Simulation summary

At the SevenNet-l3i5 (machine-learned potential) level, ordered Ta<sub>1.5</sub>Nb<sub>0.5</sub>TiC<sub>3</sub> (Pm) shows a bulk elastic modulus of 295 GPa.
At the PET-OMat-S+D3(BJ) (machine-learned potential) level, LiAgCl<sub>2</sub> (R3m) shows a bulk elastic modulus of 28 GPa.
At the SevenNet-0 (machine-learned potential) level, HfTa<sub>2</sub>Nb<sub>2</sub>Si<sub>5</sub> (R3m) (remark: doubtful: it relaxed to a cell whose proportions differ from the given one's by over 8%) shows a bulk elastic modulus of 145 GPa.
According to rev-vdW-DF2, HfSnS<sub>4</sub> (P-3m1) (on the lattice of HfSnSe4) has a bulk elastic modulus of 12 GPa.
At the PET-OMat-S (machine-learned potential) level, HfTa<sub>2</sub>Nb<sub>2</sub>N<sub>5</sub> (R3m) shows a bulk elastic modulus of 281 GPa.
At the MACE-MPA-0 (machine-learned potential) level, ZrSiS (P4/nmm) shows a bulk elastic modulus of 144 GPa. Measurements on it find a bulk modulus of 141 GPa (tetragonal PbFCl-type, high-pressure synchrotron XRD).
According to PET-OMat-S (machine-learned potential), CdPbSTe (R3m) has a bulk elastic modulus of 47 GPa.
According to MACE-MPA-0 (machine-learned potential), ScAlAs<sub>2</sub> (Pnma) has a bulk elastic modulus of 59 GPa.
According to SevenNet-l3i5 (machine-learned potential), fcc Pt has a bulk elastic modulus of 248 GPa. In the lab, it shows a bulk modulus of 278 GPa.
According to SevenNet-l3i5+D3(BJ) (machine-learned potential), ordered Ba<sub>0.5</sub>Sr<sub>0.5</sub>TeO<sub>3</sub> (Pm) has a bulk elastic modulus of 47 GPa.
At the PBE level, WTaSi<sub>2</sub> (P-6m2) shows a bulk elastic modulus of 195 GPa.
According to PET-OMat-S (machine-learned potential), VO2 (Fm-3m) has a bulk elastic modulus of 263 GPa. When VO2 (monoclinic M1, P21/c) is measured, the bulk modulus is 213 GPa (300 K, high-pressure powder XRD).